Simulation summary

Within r2SCAN, against HSE06's band edges, silicon-site rhodium in 8H-silicon carbide is found to have a defect donor level below the conduction band edge of 0.84 eV, an acceptor transition level relative to the valence band maximum of 2.30 eV and an ionization energy of the deepest defect level, measured from the nearer band edge of 0.84 eV. Within r2SCANh, CdSb-type zinc monoantimonide is found to have a volume per atom of 24.4 Å³/atom. Experiment gives ZnSb (Pbca) a volume of 24.41 Å³/atom (diffraction). Within r2SCAN+rVV10, Sr2Ru3O10 in C2/m is found to have a rigidity modulus of 29 GPa and a modulus of elasticity of 76 GPa. Within r2SCAN, the (12-1) surface of Gd7LuGa8O24 in Cm is found to have a surface energy of 1.41 J m-2. Within derived from HSE06, and from the study of doping limits (r2SCAN+rVV10, against HSE06's band edges), Mg3Te2Se in Cc is found to have a separation of the n-type and p-type Fermi-level pinning energies of 3.17 eV. Within r2SCAN, HfIn(201) in P4/mmm is found to have a surface energy of 1.53 J m-2. Within r2SCAN, SrCa4O5(31-2) in C2/m is found to have an adsorption energy for NH3 bound to a cationic metal or metalloid centre of -0.53 eV. HgZn3Se4 in P-43m was studied in r2SCAN, where its rigidity modulus equals 24 GPa and its modulus of elasticity equals 64 GPa.